Relaxed structures from a DFT study of Cl on O's site in Nb2O5 (C2/c)

They can include metastable forms and reference structures, such as a clean host or a free molecule. Learned potentials proposed many of the starting structures, and made any amorphous part.

A periodic cell (ClNb20O49, charge -1), relaxed in DD-RSH-CAM with forces of up to 0.10 eV/Å left:
70
Lattice="6.3972 -7.3394 0.0298 -7.8231 -2.4465 5.3619 -4.9713 -7.3394 -5.4214" pbc="T T T"
Nb -0.72 -13.486 -4.08
Nb -3.549 -11.062 -4.054
Nb -3.499 -6.122 -4.06
O -5.318 -6.721 -4.025
O -1.739 -15.002 -3.407
O -1.738 -10.1 -3.401
O 2.22 -11.849 -2.886
O -4.216 -9.532 -2.835
O -7.209 -10.042 -2.688
O -0.804 -12.462 -2.633
O -0.769 -7.575 -2.615
O -3.252 -11.89 -2.054
O -3.264 -7.021 -2.072
O 3.177 -9.364 -2.035
Nb -4.217 -13.421 -1.357
O -6.006 -12.826 -1.37
Nb -1.448 -10.95 -1.397
Nb 2.196 -10.844 -1.429
O 0.35 -10.31 -1.406
Nb -7.857 -8.556 -1.424
Nb -4.223 -8.53 -1.383
O -6.064 -8.018 -1.421
Nb -1.45 -6.056 -1.396
Nb 2.139 -6.174 -1.272
O 0.269 -5.487 -1.301
O -2.436 -14.349 -0.701
O -8.822 -11.898 -0.701
O -2.445 -9.442 -0.737
O -2.536 -4.538 -0.714
O 4.011 -7.018 -0.636
Cl -5.311 -5.486 -0.515
O -4.913 -14.954 -0.155
O -4.917 -10.039 -0.178
O 1.431 -7.652 -0.1
O 1.479 -2.709 -0.089
O -7.84 -14.404 0.118
O -1.532 -11.935 0.08
O -7.881 -9.532 0.052
O -1.52 -7.071 0.092
O -1.483 -2.199 0.056
O -3.993 -12.539 0.646
O -10.348 -10.106 0.625
O -4.005 -2.828 0.618
O -3.954 -7.727 0.714
O 2.414 -5.234 0.703
O -6.742 -11.605 1.319
Nb -8.546 -11.039 1.298
Nb -4.928 -10.982 1.311
O -0.351 -9.21 1.342
Nb -2.135 -8.549 1.319
Nb -8.555 -6.128 1.287
O -0.379 -4.298 1.326
Nb -2.21 -3.74 1.292
Nb 1.446 -8.613 1.383
O -6.861 -6.802 1.435
Nb -4.957 -6.367 1.651
O -3.135 -10.086 1.978
O -9.593 -7.668 1.975
O -3.131 -5.232 2.024
O -5.611 -9.51 2.538
O 0.767 -7.09 2.602
O -5.636 -4.669 2.601
O -8.594 -5.106 2.747
O -2.137 -7.584 2.804
O -4.672 -2.14 3.351
O -4.556 -7.022 3.49
Nb -2.83 -10.956 4.016
O -7.426 -3.013 4.035
Nb -2.848 -6.087 4.056
Nb -5.652 -3.652 4.059
